Calculated properties

formula & space group & case & theory & remark & result & experiment \\
\hline
T′-phase La$_2$CuO$_4$ & - & - & PET-MAD-S 1.6 (machine-learned potential) & - & volume 14.2 Å³ per atom & La2CuO4 (Cmce): volume 13.58 Å³/atom (diffraction) \\
CaBe2PAs & I4mm & - & DFT-r2SCAN & - & volume 16.6 Å³ per atom & - \\
Ba$_4$B$_2$O$_6$BrCl & P3m1 & - & DFT-PBEsol & - & lowest optical phonon at the zone centre (negative if imaginary) 51.12 cm⁻¹; mean electronic relative permittivity 3.280; long-wavelength refractive index (mean over directions) 1.811; birefringence (extraordinary less ordinary index) -0.055 & - \\
Hf$_2$Ta$_2$C$_3$ & I4/mmm & - & SevenNet-0 (machine-learned potential) & - & lowest optical phonon at the zone centre (negative if imaginary) 67.66 cm⁻¹ & - \\
Re$_5$Ga & Cmmm & ε$_{biax}$ = -3% in the (100) plane & DFT-r2SCAN & - & longest distance from Re to its first shell of neighbours 2.833 Å; strain normal to the (100) plane 3.472 % & - \\
Nb5Pd & Cmmm & +1% biaxial strain in the (010) plane & PET-OMat-S (machine-learned potential) & - & energy relative to the unstrained cell 2.148 meV/atom; mean in-plane stress, positive in tension 1.937 GPa & - \\
MgBe2ZnS4 & P-42m & +2% biaxial strain in the (001) plane & B3PW91 & - & volume 18.0 Å³ per atom & - \\
ordered Cs$_{0.5}$Li$_{0.5}$I & P4/nmm & [001] axis strained uniaxially by -1.5% & evGW0@r²SCAN & - & calculated band gap 5.99 eV & - \\
PtPd$_2$ & P-3m1 & ε$_{biax}$ = +2% in the (0001) plane & SevenNet-0 (machine-learned potential) & without LO-TO splitting & highest zone-center phonon 157 cm⁻¹ & - \\
HfZrNi2 & Amm2 & - & DFT (LDA) & - & density of states within about 0.2 eV of the Fermi level 0.652 states/eV per atom; mean Fermi velocity 3.229 10⁵ m/s & - \\
PbCl4 & I-42m & at 6 GPa & HSE06+D3 & - & lattice constant a 4.894 Å; lattice constant c 10.07 Å; density 4.808 g/cm³; mean distance to the nearest neighbour 2.353 Å; shortest distance from Cl to its first shell of neighbours 2.353 Å; longest distance from Cl to its first shell of neighbours 2.353 Å & - \\
ScTiCu & P4/nmm & - & HISS & - & density of states within about 0.2 eV of the Fermi level 0.899 states/eV per atom & - \\
La2ZnIn & Pmm2 & - & PET-MAD-S 1.6 (machine-learned potential) & without LO-TO splitting & highest zone-center phonon 144 cm⁻¹ & - \\
RbCs$_2$Bi & Fm-3m & - & DFT (LDA) & - & shear modulus (Hill average) 4.23 GPa; Young's modulus (Hill average) 11.49 GPa; elastic constant C11 14.06 GPa; elastic constant C12 13.04 GPa; elastic constant C44 11.78 GPa; Poisson's ratio (Hill average) 0.357 & - \\
Ra4SrO5 & I4/m & - & DFT-HSE06 & - & calculated smallest direct gap 3.301 eV; hole mass (harmonic mean over directions) 0.872 m_e & - \\
Ag2Ga2SeSTe2 & C2, No. 5 & (001) in-plane biaxial strain of -0.5% & GW (G0W0@r²SCAN) & - & calculated smallest direct gap 1.504 eV & - \\
Sc2TiGaC & P4/mmm & - & DFT-r2SCAN & - & volume 16.5 Å³ per atom & - \\
ordered YAs$_{0.25}$Sb$_{0.75}$ & Cmmm & - & DFT-PBEsol & - & bulk modulus 69 GPa & - \\
MgMoCu$_2$ & P4/mmm & - & DFT-PBEsol & - & elastic constant C13 110.3 GPa; elastic constant C33 168.7 GPa; elastic constant C44 104.8 GPa; Poisson's ratio (Hill average) 0.301; longitudinal speed of sound in a polycrystal 5.385 km/s; transverse speed of sound in a polycrystal 2.873 km/s & - \\
Y$_2$MnRu$_3$Si$_4$ & C222 & - & MACE-MPA-0 (machine-learned potential) & - & volume 16.8 Å³ per atom & - \\
MnHfO$_3$ & R-3 & cell parameters taken from MnPtO$_3$ & DFT-PBEsol & - & magnetic moment 0.00 μB per atom & - \\
B2 InPd & - & - & TPSS & doubtful & density of states within about 0.4 eV of the Fermi level 0.369 states/eV per atom & - \\
LaYO$_4$ & P1 & ε$_{biax}$ = +4.5% in the (010) plane & DFT-PBEsol & - & lowest optical phonon at the zone centre (negative if imaginary) 105.5 cm⁻¹; mean electronic relative permittivity 4.276; long-wavelength refractive index (mean over directions) 2.068 & - \\
Ba$_2$IrO$_4$ & I4/mmm & [110] axis strained uniaxially by -1% & DFT-PBEsol & without LO-TO splitting & highest zone-center phonon 607 cm⁻¹ & - \\